Simulation summary

Crystal; Symmetry; Theory; Calculated VBM–CBM gap [eV]; measured
strontium hafnate (SrHfO3); Pnma, orthorhombic; DD-r2SCANH with spin-orbit coupling; 6.85; SrHfO3 (Pnma): band gap 6.1 eV (film, spectroscopic ellipsometry)
MgBe2H6; C2, monoclinic; an optimally tuned hybrid; 8.19; -
LiScS2; Pm, monoclinic; HSE; 2.13; -
elpasolite Rb2NaAlF6; Fm-3m; HSE; 9.46; -
La3AgSnS7; P63, hexagonal; DD-r2SCANH with spin-orbit coupling; 3.24; -
layered antiperovskite Li7O2Br3; I4/mmm, tetragonal; r2SCAN0; 7.27; -
ZnNiPt2O6; Cmmm, orthorhombic; HSE; 2.51; -
K2MoF6; C2/m, monoclinic; r2SCAN+U; 2.03; -
LiLuO2; Pnnm, orthorhombic; HSE; 6.14; -
Cs3LuBr6; P21/c, monoclinic; HSE; 5.74; -
cesium hexafluorotantalate(V) (CsTaF6); P42/mcm, tetragonal; GW (G0W0 from r2SCAN); 11.33; -
chloryl fluoride (ClO2F); Cc, monoclinic; r²SCAN; 4.01; -